DFT results

At the DFT-HSE06 level, PtPb (P63/mmc) shows an atomic volume of 22.0 A^3/atom. In experiments on it, the volume is 21.49 Å³/atom (diffraction).